First-principles data

[r²SCAN] MgSiO3 ilmenite, -1.5% uniaxial strain along [1-100]: volume per atom = 8.7 Å³ per atom [measured: unstrained MgSiO3 (R-3): volume 8.75 Å³/atom (diffraction)]
[SevenNet-0 (machine-learned potential)] CaNiO2 (P4/mmm), at 12 GPa: volume per atom = 11.0 Å³ per atom
[r²SCAN] Sn4CrC5 (P3m1, trigonal): volume per atom = 15.2 Å³ per atom
[GGA-PBEsol] Sr4PSbICl (P-1, triclinic), P-1 order: volume per atom = 34.6 Å³ per atom
[GGA-PBEsol] HfTi2P4 (Immm): volume per atom = 15.1 Å³ per atom
[PBEsol+SOC] PbZr2B (R-3m, rhombohedral): volume per atom = 19.3 Å³ per atom
[GGA-PBEsol] NaNCO (R3m, rhombohedral): volume per atom = 14.2 Å³ per atom [measured: volume 13.93 Å³/atom (diffraction)]
[HSE06+D3(BJ)] C20H10N4S2 (P-1, triclinic), at 2 GPa (remark: doubtful: the cell isn't fully relaxed): volume per atom = 9.9 Å³ per atom
[r²SCAN+D3(BJ)] C3H3N7S3 (P-1, triclinic), at 4.5 GPa: volume per atom = 11.2 Å³ per atom
[GGA-PBEsol] CuGe4Se3Te2 (I4mm, tetragonal): volume per atom = 22.1 Å³ per atom
[GGA-PBEsol] Pd6InTe (P4/mmm, tetragonal), +2% uniaxial strain along [110]: volume per atom = 16.0 Å³ per atom
[HSE] Zn3CdS4 (I-42m, tetragonal): volume per atom = 21.2 Å³ per atom
[DFT-LDA] Kr (Im-3m): volume per atom = 38.6 Å³ per atom
[GGA-PBEsol] Au2Cs4SbP (Amm2, orthorhombic): volume per atom = 37.1 Å³ per atom
[EAM (force field)] Al4Cu5Pt (P3m1, trigonal): volume per atom = 14.0 Å³ per atom
[r²SCAN+D3(BJ)] InBiS3 (Cmc21, orthorhombic): volume per atom = 26.7 Å³ per atom
[r²SCAN] La2FeIn (P4/mmm) (remark: doubtful: it relaxed to a cell whose proportions differ from the given one's by over 8%): volume per atom = 27.8 Å³ per atom
[SevenNet-0+D3(BJ) (machine-learned potential)] CaBa2O3 (P-3m1, trigonal): volume per atom = 18.7 Å³ per atom
[HSE] PbGe3Te4 (R3m, rhombohedral), at 2 GPa: volume per atom = 28.7 Å³ per atom
[GGA-PBEsol] Ag2Au5Mg (I4/mmm, tetragonal), +1.5% biaxial strain in the (100) plane: volume per atom = 16.9 Å³ per atom
[PET-MAD-S 1.6 (machine-learned potential)] T-NbYO4, -2% biaxial strain in the (001) plane: volume per atom = 12.1 Å³ per atom [measured: unstrained NbYO4 (C2/c): volume 12.36 Å³/atom (diffraction)]
[r²SCAN+rVV10] Co3PdSiGe3 (Cm, monoclinic), -0.8% biaxial strain in the (100) plane: volume per atom = 13.2 Å³ per atom
[GGA-PBEsol] LiPdSr2As2 (Pmma, orthorhombic): volume per atom = 23.1 Å³ per atom
[r²SCAN] Ga3K2 (I4/mmm, tetragonal): volume per atom = 27.3 Å³ per atom
[GGA-PBEsol] FeLa3O6 (Cmc21, orthorhombic), spins alternating (001) planes: volume per atom = 15.4 Å³ per atom
[SevenNet-l3i5 (machine-learned potential)] Ba2Zn2GeSn (P-6m2, hexagonal), -1.5% uniaxial strain along [0001]: volume per atom = 30.3 Å³ per atom
[SevenNet-0 (machine-learned potential)] Hf3KO2 (Immm, orthorhombic) (remark: doubtful: it relaxed to a cell whose proportions differ from the given one's by over 8%): volume per atom = 16.4 Å³ per atom
[r²SCAN] Ir6Nb4Ta3 (R-3m, rhombohedral): volume per atom = 16.5 Å³ per atom
[MACE-MPA-0 (machine-learned potential)] IrCa2O4 (I4/mmm, tetragonal): volume per atom = 13.1 Å³ per atom [measured: IrCa2O4 (P-62m): volume 11.70 Å³/atom (diffraction)]
[GGA-PBEsol] In2AgAsS4 (Pmn21, orthorhombic): volume per atom = 23.4 Å³ per atom
[r²SCAN+D3(BJ)] C3H5AuClN (P21/m, monoclinic): volume per atom = 12.0 Å³ per atom
[GGA-PBEsol] Ni2PdCu3Fe6 (P4/mmm, tetragonal): volume per atom = 11.5 Å³ per atom